Simulation summary

Pd / r2SCAN / longitudinal speed of sound 4.68 km/s / transverse speed of sound 2.20 km/s / Debye temperature 297 K; vs experiment: longitudinal speed of sound 4.68 km/s, transverse speed of sound 2.005 km/s (cubic, 0 K), Debye temperature 275 K (from elastic constants, elastic constants extrapolated to 0 K)
Ruddlesden-Popper TiSr2O4 in I4/mmm / B3LYP / electronic permittivity 4.24; vs experiment: electronic permittivity 4.5 (powder, infrared reflectivity fit)
EuF3 in Pnma / BEEF-vdW / formation energy -3.66 eV/atom; vs experiment: formation enthalpy -1636 kJ/mol, or -4.238 eV/atom (298 K)
spinel Cr2ZnO4 / PBE (remark: the highest polar mode's) / TO phonon at Γ 573 cm⁻¹
orthorhombic ZnSiN2 in Pna21 / rVV10 / formation energy -0.81 eV/atom
tetragonal BiOCl in P4/nmm / r2SCAN0 / highest phonon at Γ with LO-TO splitting 571 cm⁻¹
kagome-staircase V2Ni3O8 / r2SCAN+D3 / formation energy -1.97 eV/atom
magnetite (Fe3O4) in Fd-3m / vdW-DF2 / volume 11.1 Å³/atom; vs experiment: volume 10.58 Å³/atom (293 K, diffraction)
tetragonal InTlSe2 / HSEsol / isotropic shear modulus 15.6 GPa / isotropic Young's modulus 40.0 GPa / isotropic Poisson's ratio 0.280 / elastic constant C11 48.0 GPa / elastic constant C12 17.0 GPa / elastic constant C13 16.5 GPa; vs experiment: C11 42.11 GPa (single crystal, ultrasonic pulse-echo overlap), C12 12.59 GPa (single crystal, ultrasonic pulse-echo overlap), C13 8.93 GPa (single crystal, ultrasonic pulse-echo overlap)
Al2Fe3Si3O12 in Ia-3d / HSE06 / calculated least direct gap 3.89 eV
FeB-type ThSi / r2SCAN+rVV10, corrected for spin-orbit coupling / formation energy -0.74 eV/atom; vs experiment: formation enthalpy -126 kJ/mol (298 K)
Sn2K2S5 in C2/c / BEEF-vdW / formation energy -0.80 eV/atom
hexagonal La2O3 / r2SCAN+rVV10 / bulk modulus 125 GPa; vs experiment: bulk modulus 113 GPa (A-type hexagonal)
rhombohedral NbLiO3 in R3c / revPBE+D3 / formation energy -2.52 eV/atom; vs experiment: formation enthalpy -1342 kJ/mol (rhombohedral, powder, 298 K, oxide melt solution calorimetry with thermochemical cycle)
CdI2-type MnI2, cell and atomic positions from r²SCAN+U+rVV10 / r2SCAN0 / calculated band gap 4.56 eV; vs experiment: MnI2 (P-3m1): band gap 4.4 eV (film, 1 layer, scanning tunnelling microscopy and spectroscopy)
chalcopyrite AgGaS2 in I-42d, on the r2SCAN structure / mBJ / calculated least direct gap 2.39 eV; vs experiment: band gap 2.7 eV (chalcopyrite, 298 K)
InBa2SbSe5 in Cmc2_1 / BLYP / formation energy -1.21 eV/atom
In3CuK2Se6 in C2/c / r2SCAN+rVV10 / formation energy -0.91 eV/atom
YbB6 in Pm-3m / HSEsol / volume 9.9 Å³/atom
Cr2SiO4 in Fddd / PBEsol (remark: it relaxed far from the starting structure) / volume 10.6 Å³/atom; vs experiment: volume 10.89 Å³/atom (diffraction)
BaLiB9O15 in R-3c / revPBE+D3 / formation energy -2.44 eV/atom
Zn2P2S6 in C2/m / revPBE (remark: it relaxed far from the starting structure) / volume 28.8 Å³/atom
InGdBa2Se5 in Cmc2_1, using the r2SCAN-rVV10 relaxed structure / B3LYP / calculated band gap 2.32 eV; vs experiment: band gap 2.24 eV (diffuse reflectance)
alpha-BeH2 in Ibam / B3LYP / formation energy -0.21 eV/atom; vs experiment: BeH2 (phase not stated): formation enthalpy -4.6 kcal/mol (298.15 K)
BaCuTeF in P4/nmm / r2SCAN+rVV10, corrected for spin-orbit coupling / formation energy -2.16 eV/atom
Na3MoO4Cl in P4/nmm / r2SCAN0 / formation energy -2.17 eV/atom
TiN / BEEF-vdW / elastic constant C33 576 GPa / elastic constant C44 161 GPa / elastic constant C66 161 GPa; vs experiment: C44 170 GPa (cubic)
rock-salt EuTe in Fm-3m / PBE+D3 / net magnetic moment 3.50 μB/atom
β-pyrochlore Os2KO6 / r2SCAN / spin moment of Os 0.66 μB
Rh2O3 in R-3c, on the r2SCAN structure / QSGW / calculated least direct gap 2.60 eV; vs experiment: Rh2O3 (III, Pbca): band gap 1.2 eV
NaSmP2S6 in P21/c / HSEsol (remark: 4f levels left out) / calculated least direct gap 3.85 eV
CeTl2P2S7 in P2_1/c / HSEsol / formation energy -0.89 eV/atom